formula & symmetry & case & expt. & functional & remark & result \\
\hline
Ge3Si & R3m & - & - & DFT-PBE & without LO-TO splitting & highest phonon wavenumber at q = 0 (without LO–TO splitting) 381 cm-1 \\
Fe$_{2}$Sc$_{3}$Si$_{3}$ & Cmcm, no. 63 & +3.38% shear strain between [100] and [010] & - & DFT-PBE & - & electronic density of states near the Fermi level (within about 0.4 eV) 0.628 states/eV per atom \\
ordered Ge$_{0.2}$Si$_{0.8}$C & R3m, no. 160 & - & - & DFT (LDA) & doubtful: it includes the strain energy of another functional's geometry & E$_{form}$ 0.53 eV per atom \\
ordered InSe$_{0.25}$S$_{0.75}$ & Pm, no. 6 & - & - & DFT (LDA) & - & CBM effective mass 0.22 mₑ \\
GeZr$_{2}$O$_{6}$ & C2, no. 5 & - & - & MACE-MPA-0 (machine-learned potential) & - & E$_{form}$ -2.75 eV per atom \\
ordered HgS$_{0.5}$Se$_{0.5}$ & P$\bar{4}$m2, no. 115 & - & - & r2SCAN+D3(BJ) & - & volume per atom 27.4 Å³/atom \\
ZrSi3Ge4 & P3m1 & - & - & DFT-PBEsol & - & density 4.145 g/cc; ⟨d$_{NN}$⟩ 2.439 Å; unit cell dimension a 3.972 Å; c lattice constant 13.66 Å; average distance from the Zr site to its 4 nearest neighbors 2.620 Å \\
NbWS$_{3}$Te & P$\bar{6}$m2, no. 187 & -2.4% uniaxial strain along [11-20], other dimensions held & - & PBE+D3(BJ) & - & ⟨d$_{NN}$⟩ 2.517 Å; shortest bond length from Nb to its first coordination sphere 2.441 Å; longest Nb bond length in the first coordination shell 2.808 Å \\
PdBi & P6$_{3}$/mmc, no. 194 & - & - & DFT (r2SCAN) & - & E$_{form}$ -0.30 eV per atom \\
Al$_{8}$Cu$_{2}$Ni$_{5}$Ir & Cmmm, no. 65 & -1.2% uniaxial strain along [100] & - & DFT-PBEsol & - & electronic density of states near the Fermi level (within about 0.4 eV) 0.356 states/eV per atom; strain energy E$_{s}$ 0.377 meV atom⁻¹; axial stress under uniaxial loading (tensile positive) -1.119 GPa \\
ordered Zr$_{0.5}$Hf$_{0.5}$O$_{2}$ & P4/mmm, no. 123 & - & - & SevenNet-l3i5 (machine-learned potential) & - & E$_{form}$ -3.37 eV per atom \\
Ir$_{3}$La & R$\bar{3}$m, no. 166 & +3% uniaxial strain along [1-100] & unstrained Ir3La (rhombohedral PuNi3 type, R-3m): a = 5.32, c = 26.34 Å (hexagonal setting, diffraction) & DFT (r2SCAN) & - & c lattice constant 26.48 Å; density 15.83 g/cc \\
InBN$_{2}$ & P$\bar{6}$m2, no. 187 & on the lattice of GaBN2 & - & r2SCAN+rVV10 & - & electronic density of states near the Fermi level (within about 0.2 eV) 0.302 states/eV per atom; average v$_{F}$ 2.987 10⁵ m/s \\
Si$_{3}$CSn$_{2}$ & P3m1, no. 156 & +4.5% biaxial strain in the (0001) plane & - & DFT (LDA) & - & volume per atom 21.4 Å³/atom \\
2H-tungsten diselenide & - & +1% biaxial strain in the (0001) plane & unstrained WSe2 (P63/mmc): smallest direct gap 1.62 eV (spectroscopic ellipsometry) & PBE+D3(BJ) & - & calculated min. direct gap 1.438 eV \\
shandite-type Sn$_{2}$Ni$_{3}$S$_{2}$ & - & +1% biaxial strain in the (10-10) plane & - & rev-vdW-DF2 & - & electronic density of states near the Fermi level (within about 0.2 eV) 0.515 states/eV per atom \\
ordered Si$_{0.5}$Ge$_{0.5}$ & Pmma, no. 51 & -3% biaxial strain in the (010) plane & - & rSCAN & - & volume per atom 20.5 Å³/atom \\
LiNbO2 & P63/mmc & -1% biaxial strain in the (11-20) plane & unstrained LiNbO2 (hexagonal, P63/mmc): a = 2.906, c = 10.447 Å (X-ray powder diffraction) & DFT-PBEsol & - & unit cell dimension a 2.872 Å; c lattice constant 10.29 Å; density 5.917 g/cc; ⟨d$_{NN}$⟩ 2.082 Å; shortest bond length from O to its first coordination sphere 2.072 Å; longest O bond length in the first coordination shell 2.124 Å \\
ordered Sc$_{0.6}$Ga$_{0.4}$N & C2/m, no. 12 & - & - & DFT-PBE & - & E$_{form}$ -1.10 eV per atom \\
Li7Fe4VO12 & C2 & - & - & PBE+U & - & largest local magnetic moment (spin contribution) 4.250 Bohr magnetons \\
rock-salt LaSe & Fm-3m & at 1.5 GPa & - & PET-OMat-S (machine-learned potential) & without LO-TO splitting & highest phonon wavenumber at q = 0 (without LO–TO splitting) 182 cm-1 \\
α-diplatinum silicide & - & +0.8% biaxial strain in the (110) plane & - & DFT-PBE & without LO-TO splitting & highest phonon wavenumber at q = 0 (without LO–TO splitting) 310 cm-1 \\
Mo$_{6}$NdTe$_{8}$ & R$\bar{3}$, no. 148 & - & - & PET-OMat-S (machine-learned potential) & - & E$_{form}$ -0.40 eV per atom \\
SnCdMg$_{2}$S$_{4}$ & Pmm2, no. 25 & - & - & rev-vdW-DF2 & - & E$_{form}$ -0.73 eV per atom \\
Sr3Zr2RuO9 & P4/mmm & - & - & r2SCAN+rVV10 & - & electronic density of states near the Fermi level (within about 0.4 eV) 0.137 states/eV per atom; spin polarization ratio near the Fermi energy -77.73 %; largest local magnetic moment (spin contribution) 1.592 Bohr magnetons \\
Fe$_{4}$SiO$_{7}$ & P3, no. 143 & - & - & PBE+U & - & largest local magnetic moment (spin contribution) 4.240 Bohr magnetons \\
ordered Ge$_{0.5}$Si$_{0.5}$O$_{2}$ & P321, no. 150 & - & - & SCAN & - & CBM effective mass 0.57 mₑ \\
GaSbSeTe2 & - & sheet & - & DFT-PBE & - & ⟨d$_{NN}$⟩ 2.846 Å; separation of the outermost nuclei along the surface normal 7.002 Å; unit cell dimension a 4.059 Å; average distance from the Ga site to its 6 nearest neighbors 2.837 Å \\
Co$_{7}$Ge$_{2}$Si$_{2}$ & P3m1, no. 156 & -1% biaxial strain in the (10-10) plane & - & PET-OMat-S (machine-learned potential) & - & strain energy E$_{s}$ 1.792 meV atom⁻¹; average in-plane stress (σ$_{xx}$ + σ$_{yy}$)/2 (tensile > 0) -2.312 GPa \\
ordered CsCl$_{0.25}$Br$_{0.75}$ & Cmmm, no. 65 & -1.5% biaxial strain in the (001) plane & - & DFT-PBE & - & unit cell dimension a 8.557 Å; length of lattice vector b 17.11 Å; c lattice constant 4.367 Å; density 4.192 g/cc; ⟨d$_{NN}$⟩ 3.703 Å; shortest bond length from Cl to its first coordination sphere 3.684 Å \\
ordered In$_{0.75}$Ga$_{0.25}$P & P$\bar{4}$3m, no. 215 & -3% uniaxial strain along [110], other dimensions held & In0.75Ga0.25P (P63mc): band gap 1.6 eV (nanostructure, 10 K, photoluminescence assigned to band-to-band emission) & PBE0@PBE & - & calculated min. direct gap 1.977 eV \\
CrCoCuGa & P4mm & at 12 GPa & - & DFT (r2SCAN) & - & electronic density of states near the Fermi level (within about 0.4 eV) 0.507 states/eV per atom; largest local magnetic moment (spin contribution) 3.415 Bohr magnetons \\